{"compound": "MnPS3", "space_group": "C2/m", "system": "+2.4% biaxial strain in the (001) plane, other dimensions held", "experimental value": "unstrained MnPS3 (C2/m): ordered moment = 4.43 μB (for Mn, by neutron diffraction); unstrained MnPS3 (monoclinic, C2/m): band gap = 3.0 eV", "method": "HSE06 hybrid DFT", "calculated smallest direct gap [eV]": 2.949, "largest spin moment on one atom [μB]": 4.471}
{"compound": "Al2YN3", "space_group": "#8", "method": "DFT (PBE)", "volume [Å³ per atom]": 13}
{"compound": "BaFe2S3", "space_group": "Cmcm", "system": "-0.75% uniaxial strain along [100]", "method": "PET-MAD-S 1.6 (machine-learned potential)", "energy relative to the unstrained cell [meV/atom]": 0.233, "uniaxial stress, positive in tension [GPa]": -0.504}
{"compound": "Mo6NiSe8", "space_group": "R-3", "method": "optB88-vdW", "net moment [μB per atom]": 0.0}
{"compound": "Sn2Au2CuAg", "space_group": "#71", "system": "+1.5% uniaxial strain along [001]", "method": "DFT (PBE)", "calculated band gap [eV]": 0.0}
{"compound": "Zn3Mn", "space_group": "#194", "system": "+2% uniaxial strain along [1-100]", "method": "DFT (PBEsol)", "net moment [μB per atom]": 0.7}
{"compound": "ReTiS3Te", "space_group": "#156", "method": "PBE+D3(BJ)", "volume [Å³ per atom]": 20}
{"compound": "Ba2TiMnSb4", "space_group": "I-4m2", "system": "+2.25% shear strain between [110] and [001]", "method": "r2SCAN meta-GGA", "remark": "doubtful", "net moment [μB per atom]": 0.4}